First-principles data

PBEsol predicts that Fe2 Pr1 Si2 in #139 has an a-axis lattice constant of 3.958 Å, a unit-cell parameter c of 9.421 Å, a density of 6.947 g/cc, a mean distance to the closest neighbouring atom of 2.418 Å and a shortest nearest-neighbor distance of 2.254 Å. In experiments on Fe2 Pr1 Si2 (I4/mmm), a = 4.021, c = 10.026 Å (diffraction).